Calculated properties

compound  space group  functional  calculated band gap [eV]  experiment
CoBaTeO6  P312, No. 149  r2SCAN+U  1.91  -
V2Ag6O7  R-3, No. 148  hybrid DFT (HSE06)  1.49  -
CuLu2LiTe4  P3m1, No. 156  hybrid DFT (HSE06)  1.63  -
β-NbON  -  r2SCANh  2.70  NbON (P21/c): band gap 2.1 eV (film)
cristobalite-type BPO4  I-4, No. 82  evGW0  11.64  -
BeCO3  P213, No. 198  hybrid DFT (HSE06)  7.77  -
VCo17O24  P-3m1, No. 164  r2SCAN+U  1.33  -
BiPb2SbO6  R3, No. 146  hybrid DFT (HSE06)  3.04  -
Na5AgAs2  Pmmn  DFT (r2SCAN)  0.10  -
ZrCu3LiSe4  P-43m, No. 215  r2SCAN+rVV10  1.92  -
Cr2CuNaSe4  R3m, No. 160  r2SCAN+rVV10  0.36  -
ZnSrI4  I41/a, No. 88  HSEsol  3.38  -
MoWCr2O8  P2, No. 3  hybrid DFT (HSE06)  1.18  -
Ba2LiO2Br  I4/mmm, No. 139  r2SCAN+rVV10  3.28  -
NbBr3F6  C2, No. 5  hybrid DFT (HSE06)  3.00  -
GaBaCl5  P4/nbm, No. 125  DFT-PBE  3.73  -